formula; symmetry; system; functional; remark; result; lab value
InSb-I; -; at p = 3 GPa; PET-OMAD-S+D3(BJ) (machine-learned potential); -; volume 32 Å³ per atom; InSb (F-43m) at ambient pressure: volume 34.12 Å³/atom (diffraction)
Sc2GeTe; R3m; -; PET-OMat-S (machine-learned potential); without LO-TO splitting; highest optical phonon frequency at Γ 241 cm-1; -
B4NP2As; Pmm2; -; B3LYP; -; calculated minimum direct band gap 1.868 eV; -
Sc2InAlN4; P3m1; at p = 8 GPa; PET-OMAD-S (machine-learned potential); -; volume 12 Å³ per atom; -
Cd2Br3Cl3; C2; at p = 1 GPa; r2SCAN; -; calculated minimum direct band gap 2.784 eV; -
Al4AsTe3; I4/mmm; -; r2SCAN; without LO-TO splitting; highest optical phonon frequency at Γ 221 cm-1; -
Cd3ZnO4; P-43m; +1% (110) biaxial strain, out-of-plane dimension fixed; HSE06; -; lowest zone-centre optic mode frequency (negative when imaginary) 85.75 cm-1; -
LaFClI; R3m; +0.75% biaxial strain in the (0001) plane; HSE06+D3; without LO-TO splitting; highest optical phonon frequency at Γ 287 cm-1; -
Ba2BeN2; I4/mmm; +0.75% uniaxial strain parallel to [100]; PBEsol+D3(BJ); -; lowest zone-centre optic mode frequency (negative when imaginary) 57.46 cm-1; -
La2Rh3Al; R-3m; -; optB88-vdW; -; average DOS within approximately ±0.2 eV of the Fermi level 0.407 states/eV per atom; -
pyrite-type GeO2; -; -; PET-OMAD-S (machine-learned potential); without LO-TO splitting; highest optical phonon frequency at Γ 685 cm-1; GeO2 (rutile-type, P42/mnm): highest zone-centre phonon 873 cm⁻¹ (300 K, micro-Raman spectroscopy)
Tl2Ga3P3S3; Pm; -; r2SCAN; without LO-TO splitting; highest optical phonon frequency at Γ 393 cm-1; -
PN2F5; P1; at p = 1.5 GPa; vdW-DF2; without LO-TO splitting; highest optical phonon frequency at Γ 2208 cm-1; -
Al3P2As; P3m1; -0.75% uniaxial strain along [1-100]; PBEsol; -; volume 21 Å³ per atom; -
HfZrN2O; I4mm; -; MACE-MPA-0 (machine-learned potential); without LO-TO splitting; highest optical phonon frequency at Γ 656 cm-1; -
LaScCuSi2; I-4m2; -; PET-MAD-S 1.6 (machine-learned potential); -; volume 20 Å³ per atom; -